Calculated properties

Calculations on NbAuAl₂ [P4/mmm] (-1% equibiaxial strain in (100)) with r²SCAN yield a unit-cell parameter c of 3.720 Å, a calculated density of 8.966 g/cm³, a mean distance to the closest neighbouring atom of 2.767 Å, a smallest first-neighbour distance of aluminum of 2.767 Å, a distance from Al to its farthest first-shell neighbor of 2.926 Å and an out-of-plane strain normal to (100) of 0.925 %.

Calculations on Co₈AgPd [C2/m] with PBEsol yield a compression modulus of 208 GPa.

Calculations on HfZrV₁₀ [C2/m] (+1.6% equibiaxial strain in (001)) with HSE06 yield an average DOS within approximately ±0.4 eV of the Fermi level of 1.133 states/eV per atom and a direction-averaged in-plane stress σ_ip (positive for tension) of 3.350 GPa.

With optB86b-vdW, we obtain for LaTiSi [P4/nmm] an average DOS within approximately ±0.2 eV of the Fermi level of 1.262 states/eV per atom.

Calculations on SrLaAgAl [F-43m] with r²SCAN yield an average DOS within approximately ±0.2 eV of the Fermi level of 0.708 states/eV per atom, an average band velocity magnitude at E_F of 4.149 10⁵ m/s and an orientationally averaged unscreened plasma frequency of 3.932 eV.

Calculations on B2PAs [I-42d] (+1.6% biaxial strain in the (100) plane) with PBE0-1/3 yield a computed minimum direct band gap of 3.209 eV.

With PBEsol, we obtain for CaMgAgY [F-43m] an average DOS within approximately ±0.2 eV of the Fermi level of 0.740 states/eV per atom, an average band velocity magnitude at E_F of 3.987 10⁵ m/s, a G_VRH of 20.60 GPa, a Hill-averaged Young's modulus of 53.60 GPa, a single-crystal elastic constant C11 of 61.22 GPa and a single-crystal elastic constant C12 of 36.63 GPa.

With PBEsol, we obtain for LiAg2Cu2 [Cmcm] a transverse wave speed c_T in a polycrystalline solid of 2.097 km s⁻¹ and a Debye temperature derived from elastic moduli of 291.7 K.

Calculations on PbSn₂Te₂Se [C2] with HSE06 yield a computed bandgap of 0.4 eV.

With WC, we obtain for silver gallium telluride [I-42d] ([100]–[001] shear strain: +3.6%) a computed bandgap of 0.2 eV. Measurements on unstrained AgGaTe2 (chalcopyrite, I-42d) find a band gap of 1.31 eV (300 K, direct).

Calculations on TiZn2 [P-62m] with r²SCAN+SOC yield a volume of 15 Å3/atom. When TiZn2 (P63/mmc) is measured, the volume is 15.19 Å³/atom (diffraction).

With HSE06, we obtain for PdPtSb₂ [P-3m1] a computed bandgap of 0.0 eV.

With PBEsol, we obtain for AuZn₅ [P-62m] (-1.5% (0001) biaxial strain, out-of-plane dimension fixed) a lowest ω_opt(Γ) (< 0 if imaginary) of 89.61 cm⁻¹.

With r²SCAN+rVV10, we obtain for Hg₃S₂Se [C2/c] a volume of 25 Å3/atom.

Calculations on SrLa₂Zn₃ [P4/mmm] with PET-MAD-S 1.6 (machine-learned potential) yield a formation enthalpy of -0.3 eV/atom.

With r²SCAN, we obtain for Li₂RuIn [F-43m] an intrinsic resistivity at 300 K of 14 micro-ohm cm.

Calculations on SrCaNI [P6₃mc] with PET-MAD-S 1.6 (machine-learned potential) yield a volume of 25 Å3/atom.

Calculations on magnesium sulphide [R3m] with PBEsol (remark: doubtful: two programs disagree under PBEsol) yield a lowest ω_opt(Γ) (< 0 if imaginary) of 72.76 cm⁻¹.

With LDA, we obtain for IrRu₂ [Immm] a computed bandgap of 0.0 eV.

With r²SCAN, we obtain for NaCl-type strontium telluride a formation enthalpy of -2.0 eV/atom.

Calculations on Ta₂WNi [P4/mmm] with HSE06 yield an average DOS within approximately ±0.2 eV of the Fermi level of 0.617 states/eV per atom and an average band velocity magnitude at E_F of 3.916 10⁵ m/s.

Calculations on BaCaZnBi₂ [Cmc2₁] (+0.5% equibiaxial strain in (001)) with PBEsol yield a volume of 32 Å3/atom.

With PBEsol, we obtain for akimotoite (MgSiO3) [R-3] (+4.5% uniaxial strain along [0001]) a strain energy of 16.86 meV atom⁻¹ and a uniaxial stress σ (positive in tension) of 13.66 GPa.

With r²SCAN, we obtain for ZrTi₅ [Cmmm] a volume of 18 Å3/atom.